First-principles data

HSE06 hybrid DFT gives Ba2Sr2SbBiO (space group I4mm) (1 + 1 superlattice) a calculated Eg of 1.14 eV.

HSE12 predicts that CaLaSeTe (space group P4mm) (superlattice period 4 + 4) has a calculated Eg of 0.00 eV.

HISS predicts that CdCoInNi (space group F-43m) (remark: not the ground state) has a calculated Eg of 0.00 eV.

HSE06 hybrid DFT gives BiHfSb (space group P4/nmm) (superlattice period 1 + 1) a calculated Eg of 0.00 eV.

HSE06 hybrid DFT gives Al2AsBiH2Rb2 (space group Pm) (superlattice period 3 + 3) a calculated Eg of 1.84 eV.

DFT (PBEsol) predicts that Cl2Eu2FH (space group P2_1/m) (superlattice period 2 + 2) has a calculated Eg of 0.55 eV.

DFT (PBEsol) gives TaTi (space group P-6m2) (superlattice period 1 + 1) a calculated Eg of 0.00 eV.

HSE06 hybrid DFT predicts that Pd3Pt3Cu4 (space group P2/c) (2 + 2 superlattice) has a calculated Eg of 0.00 eV.

PBEsol+DMFT gives MgMnO8W2 (space group P2) (superlattice period 1 + 1) (remark: not the ground state) a calculated Eg of 2.55 eV.

DFT-LDA gives MgIr2CoC (space group P4/mmm) a calculated Eg of 0.00 eV.

SCAN gives PtSe4W (space group R-3m) (superlattice period 1 + 1) a calculated Eg of 0.00 eV.

HSE06 hybrid DFT predicts that FeMoTi6 (space group Pm-3) has a calculated Eg of 0.00 eV.

r2SCAN-L predicts that MoP (molybdenum monophosphide) (space group P6_3/mmc) has a calculated Eg of 0.00 eV. When MoP (P-6m2) is measured, the band gap is 0 eV (a metal, no gap).

TPSSh predicts that 2H-silver gallate has a calculated Eg of 1.53 eV. As measured, AgGaO2 (β, cristobalite type) has a band gap of 2.18 eV.

DFT (PBEsol) gives BNNb4P2 (space group P-6m2) (superlattice period 2 + 2) a calculated Eg of 0.00 eV.

SCAN predicts that Co2MgSi2Zn3 (space group P3m1) has a calculated Eg of 0.00 eV.

BEEF-vdW gives Ca2Ir3Pb (space group R-3m) a calculated Eg of 0.00 eV.

r2SCAN meta-GGA gives BiBrSr2 (space group R-3m) a calculated Eg of 1.00 eV.

MS-PBEl predicts that BiTaTi (space group P4/nmm) has a calculated Eg of 0.00 eV.

HSE06 hybrid DFT gives CdHgAs2P2 (space group C2) (1 + 1 superlattice) a calculated Eg of 0.46 eV.

HISS gives ordered In2Se0.5S0.5 (space group R3m) (superlattice period 1 + 1) a calculated Eg of 0.00 eV.

HSE06 hybrid DFT gives CCa6Mg2N (space group P4/mmm) (superlattice period 2 + 2) a calculated Eg of 0.00 eV.

TPSS predicts that CdCsLaS3 (space group Cmcm) has a calculated Eg of 2.79 eV.

HISS gives Au2Ta3W3 (space group R32) (superlattice period 1 + 1) a calculated Eg of 0.00 eV.